At the HSE06@PBE level, ordered In0.75Ga0.25Te0.5Se0.5 (#156) (+1.6% biaxial strain parallel to (0001)) (remark: doubtful: the step to a band edge, which was taken from another method's bands, may not hold here) shows a calculated energy gap of 0.00 eV.
At the DFT-r2SCAN level, AuGaSe2 (P-6m2) shows a calculated energy gap of 0.00 eV.
At the GFN1-xTB (tight binding) level, B5P3As2 (#160) shows a calculated energy gap of 1.74 eV.
According to PBE0@PBE, ordered Hf0.25Zr0.75Se2 (#215) has a calculated energy gap of 2.24 eV.
According to LDA (VWN), ordered Cd0.25Zn0.75O (#156) (+3% axial strain in the [0001] direction) (remark: doubtful: the gap is so narrow that the bands may be crossed or inverted) has a calculated energy gap of 0.09 eV. In experiments on Cd0.25Zn0.75O (alloy, P63mc), the band gap is 2.46 eV (film, near-band-edge luminescence).
At the DFT-PBEsol level, ordered Ga1.5Al0.5AsBi (#6) (+2% biaxial strain parallel to (001)) shows a calculated energy gap of 0.00 eV.
According to RPBE, niobium tungsten selenide (NbWSe4) (#8) has a calculated energy gap of 0.00 eV.
According to DFT-PBEsol, barium tin phosphide (BaSn2P2) (#139) (in the unit cell of BaZn2P2) has a calculated energy gap of 0.00 eV.
At the DFT-PBEsol level, LaCuOSe (P4/nmm) (-1% biaxial strain in the (110) plane) shows a calculated energy gap of 1.42 eV. When unstrained LaCuOSe (P4/nmm) is measured, the band gap is 2.8 eV (direct).
According to DFT-PBE, a nanosheet of MoSTe has a calculated energy gap of 0.00 eV.
According to DFT (LDA), InGaSb2 (P3m1) (+1.8% shear strain between [1-100] and [0001]) has a calculated energy gap of 0.00 eV. Experimentally, unstrained Ga0.5In0.5Sb (alloy, F-43m) has a band gap of 0.34 eV.
According to DFT-PBEsol, orthorhombic InS (#58) (-1.5% biaxial strain parallel to (001)) has a calculated energy gap of 0.80 eV. In the lab, unstrained InS (Pnnm) shows a band gap of 1.9 eV (single crystal, 300 K, optical measurements).
According to DFT-HSE06, PbTi2SiO6 (P4mm) has a calculated energy gap of 1.01 eV.
According to HSE06@PBE, YLuO3 (R-3c) has a calculated energy gap of 5.32 eV.
According to DFT-r2SCAN, K2PdCl4 (P4/mmm) (+1.5% biaxial strain in the (001) plane, other dimensions held) has a calculated energy gap of 1.68 eV. Experiment gives unstrained K2PdCl4 (P4/mmm) an optical gap of 1.83 eV (single crystal, 8 K, optical absorption).
At the HSEsol level, a nanosheet of Al6Se5S (in-plane ε_xx = ε_yy = +1%) shows a calculated energy gap of 2.69 eV.
According to GW (G0W0@PBEsol), wurtzite BeO (+1% biaxial strain parallel to (0001)) has a calculated energy gap of 10.13 eV. When unstrained BeO (P63mc) is measured, the band gap is 10.6 eV.
At the GW (G0W0@PBE) level, zinc-blende CuCl (F-43m) (+4.5% uniaxial strain along [110], other dimensions held) shows a calculated energy gap of 1.37 eV. When unstrained CuCl (F-43m) is measured, the band gap is 3.3 eV.
At the HSE06@PBE level, CsO3Cl (#11) shows a calculated energy gap of 7.20 eV.
According to WC, LaH2F (#191) (-2% axial strain in the [11-20] direction) has a calculated energy gap of 2.17 eV.
At the B3LYP level, Mg2ZnO3 (P-3m1) shows a calculated energy gap of 5.38 eV.
At the optB88-vdW level, zirconium sulfide (ZrS2) (#164) (in the unit cell of TiS2) shows a calculated energy gap of 0.00 eV. As measured, unstrained ZrS2 (1T octahedral layered, P-3m1) has a band gap of 1.68 eV.
According to DFT-PBEsol, Ta2Nb2AsP3 (Cm) (-2.4% biaxial strain in the (010) plane) has a calculated energy gap of 0.00 eV.
At the DFT-PBEsol level, ordered CsTlBr1.5Cl1.5 (#42) (-0.8% axial strain in the [010] direction) shows a calculated energy gap of 0.29 eV.